| Crystal | Symmetry | Theory | Result | experiment |
|---|---|---|---|---|
| chalcopyrite ZnSnAs₂ | - | MS2 | C33 91.9 GPa; C44 44.4 GPa; C66 44.7 GPa | - |
| permingeatite (Cu₃SbSe₄) | - | PBE+D3 | unit cell dimension a 5.646 Å; c-axis lattice parameter 11.216 Å | a = 5.654, c = 11.256 Å (tetragonal) |
| delta′-LiAl₃ | No. 221 | MS2 | C33 153 GPa; C44 38.8 GPa; C66 38.8 GPa | - |
| gurimite (Ba₃V₂O₈) | - | DFT-r2SCAN | heat of formation -3.16 eV per atom | - |
| KTP-type KTiO(AsO₄) | - | DFT-HSE06 | V/N 14.6 Å^3/atom | volume 14.57 Å³/atom (diffraction) |
| kesterite-type Cu₂ZnGeSe₄ | - | SCAN | calculated band gap 0.15 eV | band gap 1.38 eV (powder, diffuse reflectance) |
| Co3Al2Si3O12 | Ia-3d | r²SCAN+U | C33 318 GPa; C44 92.8 GPa; C66 92.8 GPa | - |
| USi₃ | No. 221 | LAK | unit cell dimension a 4.048 Å | a = 4.04 Å (Cu3Au type) |